When CsI (Pm-3m) is measured, the band gap is 6.2 eV. CsCl-type CsI was studied in GW (G0W0 from PBE), where its theoretical smallest direct gap equals 5.606 eV. InGa2AlSe4 (P3m1) ((0001)-plane biaxial strain: -2%) was studied in PBE+D4, where its theoretical smallest direct gap equals 1.282 eV. In the lab, ZrO2 (monoclinic, P21/c) shows a smallest direct gap of 5.3 eV (electron energy loss spectroscopy). anatase-type ZrO2 was studied in WC, where its theoretical smallest direct gap equals 4.120 eV. ZnGeCl6 (R-3) was studied in HSE06@PBE, where its theoretical smallest direct gap equals 2.438 eV. As measured, unstrained SiO2 (P42/mnm) has an optical gap of 8.75 eV (single crystal, 290 K, optical absorption threshold). Within HSE06@PBE, SiO2 (P6222) (-3.6% uniaxial strain along [1-100]) is found to have a theoretical smallest direct gap of 7.542 eV. Within hybrid DFT (HSE06), a free-standing 2D crystal of InSb3Te6 is found to have a theoretical smallest direct gap of 1.074 eV. MgSc2SiO6 (P-6m2) was studied in GW (G0W0 from PBE), where its theoretical smallest direct gap equals 3.734 eV. Within r2SCANh, Hg2SSe (P3m1) (remark: doubtful: the k-mesh, or the interpolation on it, may be too coarse) is found to have a theoretical smallest direct gap of 0.248 eV.